Calculated properties

With DFT (PBEsol), we obtain for hexagonal TiNiAs (P63/mmc) (remark: without LO-TO splitting) a top zone-centre optical mode of 318 cm^-1.
Calculations on trigonal PdCd2 (P-3m1) with DFT-LDA yield a DOS within ~0.2 eV of EF of 0.368 states/eV per atom, an average electron speed at the Fermi level of 8.339 10⁵ m/s, a Voigt–Reuss–Hill shear modulus of 20.43 GPa, a VRH-averaged elastic modulus E of 57.65 GPa, an elastic tensor component C11 of 127.0 GPa and an elastic tensor component C12 of 94.30 GPa.
With DFT (PBEsol), we obtain for orthorhombic RbKScF5 (Pmmm) (remark: doubtful) a harmonic average of the effective mass of holes over crystal directions of 4.524 m_e.
Calculations on orthorhombic ordered MgInI0.5Br1.5Cl (Fmmm) with BEEF-vdW yield a max. Γ phonon freq. (computed cell) of 296.7 cm^-1.
Calculations on trigonal In2AlN3 (P-3m1) (+2.4% (0001) biaxial strain) with HSEsol yield a computed band gap of 1.80 eV.
Calculations on tetragonal Ti6Mn4FeRu (I4/mmm) with DFT (PBEsol) yield a mixing enthalpy with respect to P4/mmm Ti3Mn2Fe and P4/mmm Ti3Mn2Ru of 3.287 meV atom⁻¹, a Poisson's ratio (Hill) of 0.319, a polycrystalline P-wave velocity of 6.479 km s⁻¹, a transverse elastic wave velocity in the polycrystal of 3.340 km s⁻¹ and a θD from elastic constants of 474.2 K.
Calculations on orthorhombic BaScAgS2Se (Cmcm) (at a pressure of 2 GPa) with r2SCAN meta-GGA (remark: without LO-TO splitting) yield a top zone-centre optical mode of 314 cm^-1.
Calculations on tetragonal Zr2PdNi3In2 (P-4m2) with DFT (PBEsol) yield a cell volume per atom of 15.7 Å³ per atom.
With r2SCAN meta-GGA, we obtain for Ta2Co (I4/mcm) a ρλ figure of merit for c-axis transport of 12.70 10⁻¹⁶ Ω m².
Calculations on tetragonal Zr8Pd (I4/mmm) with MACE-MPA-0 (machine-learned potential) yield an elastic tensor component C11 of 75.79 GPa, an elastic tensor component C12 of 125.8 GPa, an elastic tensor component C13 of 81.22 GPa, an elastic tensor component C33 of 109.3 GPa and an elastic tensor component C44 of 34.09 GPa.
With PBEsol+DMFT, we obtain for tetragonal Mn3CuN (P-4m2) (constrained to the Mn3GaN lattice) a largest persistent d-electron local moment in the paramagnet of 2.253 μ_B and a largest instantaneous d-shell magnetic moment of 2.853 μ_B.
Calculations on rhombohedral CdCo3O4 (R-3m) with DFT (PBEsol) (remark: not the ground state) yield a cell volume per atom of 10.0 Å³ per atom.
Calculations on trigonal Pt3NbSe2Te6 (P3m1) with r²SCAN+rVV10+SOC yield a DOS within ~0.4 eV of EF of 0.542 states/eV per atom.
Calculations on orthorhombic Bi3PS2 (Immm) with DFT-LDA yield a cell volume per atom of 24.2 Å³ per atom.
Calculations on trigonal ordered Mg0.5Zn0.5O (P-3m1) with HSE06 hybrid DFT yield a computed smallest direct gap of 3.723 eV. As measured, Mg0.5Zn0.5O (alloy, P63mc) has a band gap of 4.5 eV (film).
Calculations on monoclinic Mo3S3Se2Te (Cm) (-1.5% (001) biaxial strain) with r²SCAN+D3(BJ) yield a lowest Γ-point phonon frequency excluding acoustic modes (imaginary reported as negative) of 100.4 cm^-1.
Calculations on Y4HfRu (P4/mmm) (on the lattice of Sc4HfRu) with TM yield a computed band gap of 0.00 eV.
Calculations on rhombohedral ordered MgSe0.5Te0.5 (R-3m) with DFT (PBEsol) yield a low-frequency dielectric constant of 20.5.
Calculations on orthorhombic FeNi4 (Immm) (+1.5% (100) biaxial strain) with AM05 yield a total magnetic moment per atom of 1.04 μB/atom. In experiments on unstrained FeNi4 (fcc, Fm-3m), the saturation moment per atom is 1 μB (0 K).
Calculations on Sn2S3Se (P-1) with CHGNet 0.3.0+D3(BJ) (machine-learned potential) yield a cell volume per atom of 23.0 Å³ per atom.
With DFT (PBEsol), we obtain for tetragonal RbAgS (P4/nmm) a bulk modulus K of 31 GPa.
Calculations on hexagonal NbRhNi (P63/mmc) with DFT (PBEsol) (remark: without LO-TO splitting) yield a top zone-centre optical mode of 260 cm^-1.
Calculations on monoclinic C2HgN2S2 (C2/m) (at a pressure of 1.5 GPa) with r²SCAN+D3(BJ) yield a lowest Γ-point phonon frequency excluding acoustic modes (imaginary reported as negative) of 28.90 cm^-1.
With r2SCAN meta-GGA, we obtain for infinite-layer SrCuO2 (P4/mmm) a ρλ figure of merit for c-axis transport of 2224 10⁻¹⁶ Ω m².